Computed values

Task: estimate the MACE-MPA-0 (machine-learned potential) result for S substituting for N (next to 1 Cr and 5 Ti) in Ti3CrN4 in P4/mmm (1 in 16).
Answer: ΔE_sub 2.46 eV

Task: estimate the PBE+D3(BJ) result for the (001) barium monosilicide surface in #63 (4.1 Å thick film).
Answer: vacuum work function 2.19 eV

Q: What does PET-OMat-S (machine-learned potential) give for RuPt₄ in #71?
A: The heat of formation is 0.00 eV/atom.

Task: estimate the LDA result for the (0001) Mo₃InTe₃ surface in #176 (4.6 Å thick film) (remark: doubtful: it includes the strain energy of another functional's geometry).
Answer: γ_surf 1.03 J/m2

Q: What does LDA give for SbVSe4 in P2/m (remark: doubtful: the cell's symmetry or starting geometry may have kept it from a lower structure)?
A: The net magnetization is 0.04 Bohr magnetons per atom.

Task: estimate the PBE result for Cs2NaScF6 in P4/mmm.
Answer: heat of formation -3.27 eV/atom

Task: estimate the LDA result for a substitutional gallium impurity at the lead site in scotlandite (lead(II) sulfite) (1/6 substitution).
Answer: net μ_spin per cell 1 Bohr magnetons and highest spin magnetic moment among all atomic sites 0.531 Bohr magnetons

Task: estimate the revTPSS result for WMoCSi in P3m1.
Answer: electronic density of states near the Fermi level (within about 0.4 eV) 0.436 states/eV per atom

Q: What does PBEsol give for lithium gallium oxide in #141?
A: The cell volume per atom is 8.7 A^3/atom.
Measurements on LiGaO2 (Pna21) find a volume of 10.75 Å³/atom (diffraction).

Q: What does PBEsol give for a substitutional magnesium impurity at the lithium site (next to 1 Bi, 10 Li and 3 Sb) in Li₆SbBi in #166 (-0.5% biaxial strain in the (0001) plane (cubic {111}), 1 in 24 substituted) (remark: doubtful)?
A: The net μ_spin per cell is 0.233 Bohr magnetons and the highest spin magnetic moment among all atomic sites is 0.004 Bohr magnetons.

Q: What does PBE give for a neutral oxygen self-interstitial in ordered Hf₀.₂₅Zr₀.₇₅O₂ in #121 (24 atoms per supercell)?
A: The maximum host-atom displacement is 0.907 Å.

Task: estimate the PBEsol result for InGa2As3 in Cm (under +0.8% of biaxial strain in the (10-10) plane ({211} on the underlying cubic axes)).
Answer: a-axis lattice constant 7.062 Å, unit cell dimension b 4.137 Å and c 10.17 Å

Task: estimate the LDA result for a sheet of AlCl3 in C2/m (2 layers).
Answer: E_vac − E_VBM 7.60 eV

Task: estimate the PBE0@PBE result for the (11-20) silver bismuth disulfide surface in #166 (8.1 Å thick film).
Answer: computed bandgap energy 2.35 eV
As measured, bulk AgBiS2 (alloy, Fm-3m) has a band gap of 0.98 eV (295 K, UV-Vis-NIR absorption).

Q: What does PBE give for a neutral aluminum self-interstitial in MoAl₁₂ in #204 (26 atoms per supercell)?
A: The electronic density of states near the Fermi level (within about 0.4 eV) is 0.303 states/eV per atom.

Task: estimate the PBE result for the (11-20) surface of Al5P2As3 in R3m (4.0 Å film).
Answer: E_vac − E_VBM 5.79 eV